With PBE+D3(BJ), we obtain for TiZrSe2Te2 in P2/m, #10 (under biaxial strain of -0.8% in the (001) plane) a longest Se bond length in the first coordination shell of 2.661 angstrom and a strain along the (001) plane normal of 0.358 %.

Calculations on Ni9Fe2Mn in P-3m1, #164 ((0001) in-plane biaxial strain of +3%, no out-of-plane cell relaxation) with DFT (PBEsol) yield a magnetization M of 1.2 μB per atom.

Calculations on NaCsGeAs2 in Ima2, #46 with DFT-LDA yield a formation enthalpy of -0.4 eV/atom.

Calculations on TiSiC2 in P3m1, #156 with HSE06 hybrid DFT yield a calculated Eg (direct) of 2.240 eV.

Calculations on lithium iodide (LiI) in P6_3mc, #186 (under biaxial strain of +2.4% in the (0001) plane) with DFT (PBE) yield an E(ε) − E(0) of 2.683 meV/atom and a half-trace of the in-plane stress tensor (compression negative) of 0.553 GPa.

Calculations on ZnSnSeTe in Pm, #6 (under biaxial strain of -2% in the (001) plane) with r2SCAN meta-GGA yield a longest Zn bond length in the first coordination shell of 2.573 angstrom.

With r²SCAN+D4, we obtain for MgS in F-43m a polycrystalline shear modulus in the Voigt-Reuss-Hill approximation of 21.15 GPa, an E_VRH of 56.99 GPa, a C11 of 77.24 GPa, a C12 of 54.87 GPa and a C44 of 32.35 GPa.

With r2SCAN meta-GGA, we obtain for AlMo in Cmmm, #65 an electronic DOS in a window of about ±0.2 eV centered on the Fermi energy of 0.526 states/eV per atom and an average band velocity magnitude at EF of 7.023 10⁵ m/s.

Calculations on Ge2VSbTe5 in P3m1, #156 with SCAN yield a magnetization M of 0.2 μB per atom.

With PW91, we obtain for TaWTiC3 in C2/m, #12 an electronic DOS in a window of about ±0.4 eV centered on the Fermi energy of 0.356 states/eV per atom.

With r²SCAN+rVV10+SOC, we obtain for zirconium carbide (ZrC) in P6_3/mmc, #194 (10 GPa) a density of states at the Fermi level of 0.141 states/eV per atom.

With r2SCAN meta-GGA, we obtain for Al4Ba in I4/mmm, #139 (4 GPa) a volume change of -6.297 %.

With DFT (PBEsol), we obtain for TaAlCa2O6 in P4/mmm, #123 (remark: without LO-TO splitting) a highest phonon wavenumber at q = 0 (without LO–TO splitting) of 820 cm⁻¹.

With DFT (PBE), we obtain for PtCo2Fe3 in P2/m, #10 (under biaxial strain of -0.75% in the (001) plane) an electronic DOS in a window of about ±0.2 eV centered on the Fermi energy of 0.756 states/eV per atom, a spin polarization near the Fermi level of -53.44 %, a maximum site-projected spin moment of 2.731 Bohr magnetons, an E(ε) − E(0) of 1.550 meV/atom and a half-trace of the in-plane stress tensor (compression negative) of -2.612 GPa.

With r2SCAN meta-GGA, we obtain for NbAu in P4/nmm a volume of 18 Å3/atom.

Calculations on GeHf2N4 in P2_1/m, #11 with DFT (PBEsol) yield a mean distance d_avg of the 4 nearest atoms from the Hf site of 2.053 angstrom.

Calculations on AlGa3N4 in Cm, #8 (under biaxial strain of +3% in the (100) plane) with DFT (PBE) yield a unit-cell edge length a of 11.72 angstrom, a cell length b of 3.291 angstrom, a lattice parameter c of 5.698 angstrom, a crystal density of 5.049 g/cc, a ⟨dNN⟩ of 1.959 angstrom and a minimum distance from Al to its nearest neighbors of 1.922 angstrom.

Calculations on Sn2SiGeO8 in Immm, #71 with GLLB-SC yield an effective mass of electrons of 0.28 m0.

With PBE0@PBE, we obtain for LuRbAsI in R3m, #160 (2 GPa) a calculated bandgap energy of 3.2 eV.

Calculations on Fe2NiB3 in Cmcm (-4.5% biaxial strain in the (001) plane) with DFT-LDA (remark: doubtful: it includes the strain energy of another functional's geometry) yield an E(ε) − E(0) of 0.298 meV/atom.

Calculations on chalcopyrite cadmium tin arsenide in I-42d, #122 with DFT (PBEsol) yield a polycrystalline shear modulus in the Voigt-Reuss-Hill approximation of 23.80 GPa, an E_VRH of 62.38 GPa, a C11 of 75.33 GPa, a C12 of 44.92 GPa, a C13 of 44.80 GPa and a C33 of 74.26 GPa. In experiments on it, the Young's modulus is 75 GPa.

With DFT (PBEsol), we obtain for NbTaC in P3m1, #156 (under biaxial strain of +3% in the (11-20) plane) (remark: doubtful) an average band velocity magnitude at EF of 2.680 10⁵ m/s.

With PET-OMat-S (machine-learned potential), we obtain for Nb3Mo3CN5 in P4mm, #99 a polycrystalline shear modulus in the Voigt-Reuss-Hill approximation of 97.96 GPa, an E_VRH of 266.4 GPa, a C11 of 508.6 GPa, a C12 of 340.3 GPa, a C13 of 147.0 GPa and a C33 of 572.6 GPa.

Calculations on Al6Zn3Nb4Si3 in Pmm2, #25 with PET-OMat-S (machine-learned potential) yield a bulk modulus B0 of 129 GPa.

Calculations on beta-quartz silica with DFT (PBE) yield a volume of 14 Å3/atom. In the lab, it shows a volume of 13.23 Å³/atom (diffraction).

With CHGNet 0.3.0+D3(BJ) (machine-learned potential), we obtain for CdI2-type MgI2 in P-3m1 a frequency of the lowest Γ-point optical mode (negative values denote imaginary frequencies) of 54.70 cm⁻¹.

With r2SCAN meta-GGA, we obtain for calcite-type aluminum orthoborate a volume of 8 Å3/atom. Experimentally, it has a volume of 7.91 Å³/atom (diffraction).

Calculations on LiH2N in Fddd, #70 with vdW-DF-C09 yield a calculated Eg (direct) of 3.256 eV.

With DFT (PBEsol), we obtain for CuMnF4 in Cmmm, #65 (in the MnFeF4 lattice) a calculated bandgap energy of 0.0 eV.

With DFT (PBEsol), we obtain for ZnPbTe2 in R-3m, #166 an electronic DOS in a window of about ±0.2 eV centered on the Fermi energy of 0.207 states/eV per atom and an average band velocity magnitude at EF of 6.067 10⁵ m/s.

With DFT (PBE), we obtain for CuAu2Co in C2/m, #12 a magnetization M of 0.4 μB per atom.

Calculations on Cr2WMoSr4O12 in I4/mmm, #139 with DFT-LDA (remark: not the ground state) yield a volume of 12 Å3/atom.